Simulation summary

[rVV10] C9H7Bi3 in P-1: ρ_calc = 4.819 g/cm^3, average nearest-neighbour interatomic distance = 1.360 Å, lattice parameter a = 3.758 Å, b = 9.892 Å, c = 14.55 Å, average Bi-site bond length (first coordination sphere) = 2.354 Å
[DFT-PBEsol] TaNi5 in No. 123: ρ_calc = 11.22 g/cm^3, average nearest-neighbour interatomic distance = 2.450 Å, lattice parameter a = 3.052 Å, c = 7.534 Å, Ni-site bond length averaged over the 12 nearest neighbours = 2.586 Å
[DFT-PBEsol] HfTiV2Pd12 in No. 139: ρ_calc = 11.44 g/cm^3, average nearest-neighbour interatomic distance = 2.725 Å, lattice parameter a = 5.482 Å, c = 15.50 Å, Hf-site bond length averaged over the 12 nearest neighbours = 2.761 Å
[DFT-PBEsol] Ca2HfBiO6 in No. 14: ρ_calc = 6.958 g/cm^3, average nearest-neighbour interatomic distance = 2.142 Å, lattice parameter a = 5.635 Å, b = 5.873 Å, c = 9.886 Å, ∠(a, c) of the conventional cell = 124.7 °
[DFT-r2SCAN] MnCoSn in No. 63: ρ_calc = 8.555 g/cm^3, average nearest-neighbour interatomic distance = 2.592 Å, lattice parameter a = 4.362 Å, b = 7.540 Å, c = 5.490 Å, Co-site bond length averaged over the 10 nearest neighbours = 2.736 Å [experimental value: MnCoSn (Ni2In type, P63/mmc): density = 9.17 g/cm³ (295 K, X-ray density, X-ray powder diffraction)]
[DFT-PBEsol] Mn2Al3Ga3 in No. 35: ρ_calc = 6.053 g/cm^3, average nearest-neighbour interatomic distance = 2.601 Å, lattice parameter a = 5.305 Å, b = 7.899 Å, c = 5.237 Å
[DFT-HSE06] Al2PAs in No. 115: ρ_calc = 3.070 g/cm^3, average nearest-neighbour interatomic distance = 2.399 Å
[DFT-r2SCAN] MgGe3S2Se2 in R-3m: ρ_calc = 4.670 g/cm^3, average nearest-neighbour interatomic distance = 2.728 Å, lattice parameter a = 3.880 Å, c = 37.98 Å, Ge-site bond length averaged over the 6 nearest neighbours = 2.772 Å
[r2SCAN+D3(BJ)] ZrTiSe4 in P2/m: ρ_calc = 5.320 g/cm^3, average nearest-neighbour interatomic distance = 2.590 Å, lattice parameter a = 6.083 Å, b = 3.670 Å, c = 6.361 Å, ∠(a, c) of the conventional cell = 90.05 °
[DFT-r2SCAN] Hf2Co2Ag in P4/mbm: ρ_calc = 12.25 g/cm^3, average nearest-neighbour interatomic distance = 2.624 Å, lattice parameter a = 7.145 Å, c = 3.094 Å, Ag-site bond length averaged over the 14 nearest neighbours = 3.006 Å
[r2SCAN+D3(BJ)] Sb3AsS3 in No. 166: ρ_calc = 5.090 g/cm^3, average nearest-neighbour interatomic distance = 2.700 Å, lattice parameter a = 3.918 Å, c = 78.96 Å, average S-site bond length (first coordination sphere) = 2.771 Å
[DFT-r2SCAN] UNi5 in F-43m, +3% biaxial strain in the (001) plane: ρ_calc = 11.45 g/cm^3, average nearest-neighbour interatomic distance = 2.471 Å, shortest U–neighbor distance in the first coordination shell = 2.728 Å, longest U–neighbour distance in the first coordination sphere = 2.928 Å, εzz (z normal to the (001) plane) = -3.210 % [experimental value: unstrained UNi5 (face-centered cubic, F-43m): density = 11.31 g/cm³]
[DFT-PBEsol] KH3NBr in No. 4: ρ_calc = 1.861 g/cm^3, average nearest-neighbour interatomic distance = 1.582 Å, lattice parameter a = 4.856 Å, b = 7.152 Å, c = 7.047 Å, ∠(a, c) of the conventional cell = 97.48 °
[DFT-r2SCAN] Pt7Mn4 in No. 2 (remark: not the ground state): ρ_calc = 15.80 g/cm^3, average nearest-neighbour interatomic distance = 2.707 Å, lattice parameter a = 4.764 Å, b = 4.841 Å, c = 7.351 Å, Mn-site bond length averaged over the 12 nearest neighbours = 2.780 Å
[DFT-PBEsol] Ba2UMnO6 in No. 225: ρ_calc = 7.580 g/cm^3, average nearest-neighbour interatomic distance = 2.252 Å, lattice parameter a = 8.347 Å, Mn-site bond length averaged over the 4 nearest neighbours = 2.075 Å [experimental value: a = 8.52 Å (experimental value quoted from Galasso)]
[DFT-PBEsol] B1 NpS: ρ_calc = 11.38 g/cm^3, average nearest-neighbour interatomic distance = 2.697 Å, lattice parameter a = 5.395 Å, S-site bond length averaged over the 6 nearest neighbours = 2.697 Å [experimental value: a = 5.527 Å]
[r2SCAN+rVV10] WSnS3Se in Pm: ρ_calc = 5.928 g/cm^3, average nearest-neighbour interatomic distance = 2.432 Å, lattice parameter a = 5.783 Å, b = 3.504 Å, c = 6.606 Å, ∠(a, c) of the conventional cell = 91.59 °
[rev-vdW-DF2] Zr3Te4 in No. 166: ρ_calc = 6.850 g/cm^3, average nearest-neighbour interatomic distance = 2.909 Å, lattice parameter a = 3.879 Å, c = 43.77 Å, Zr-site bond length averaged over the 6 nearest neighbours = 2.930 Å
[DFT-r2SCAN] Mg2CuInSe4 in No. 1, P1 order with 50% unlike pairs: ρ_calc = 4.432 g/cm^3, average nearest-neighbour interatomic distance = 2.499 Å, lattice parameter a = 7.948 Å, b = 7.961 Å, c = 8.325 Å
[DFT-HSE06] MgGeO3 in No. 148, R-3 order with 62% unlike pairs: ρ_calc = 4.892 g/cm^3, average nearest-neighbour interatomic distance = 1.854 Å, lattice parameter a = 5.008 Å, c = 27.18 Å [experimental value: MgGeO3 (ilmenite, R-3): density = 4.97 g/cm³]
[DFT-PBEsol] RhAs in No. 194: ρ_calc = 9.297 g/cm^3, average nearest-neighbour interatomic distance = 2.519 Å, lattice parameter a = 3.675 Å, c = 5.430 Å, Rh-site bond length averaged over the 8 nearest neighbours = 2.568 Å [experimental value: RhAs (cherepanovite, Pnma): density = 9.72 g/cm³ (natural mineral with minor Ru, Pt, Ni, calculated from X-ray cell)]
[DFT-r2SCAN] Fe12Si5 in R32: ρ_calc = 6.779 g/cm^3, average nearest-neighbour interatomic distance = 2.316 Å, lattice parameter a = 6.631 Å, c = 15.64 Å, average Fe-site bond length (first coordination sphere) = 2.614 Å
[DFT-PBEsol] Ag2PdF3Br in No. 38: ρ_calc = 6.323 g/cm^3, average nearest-neighbour interatomic distance = 2.181 Å, lattice parameter a = 3.551 Å, b = 7.020 Å, c = 9.672 Å, Ag-site bond length averaged over the 6 nearest neighbours = 2.592 Å
[r2SCAN+rVV10] Hf2SiPTe2 in P-4m2: ρ_calc = 8.363 g/cm^3, average nearest-neighbour interatomic distance = 2.742 Å, lattice parameter a = 3.646 Å, c = 10.03 Å, Hf-site bond length averaged over the 8 nearest neighbours = 2.824 Å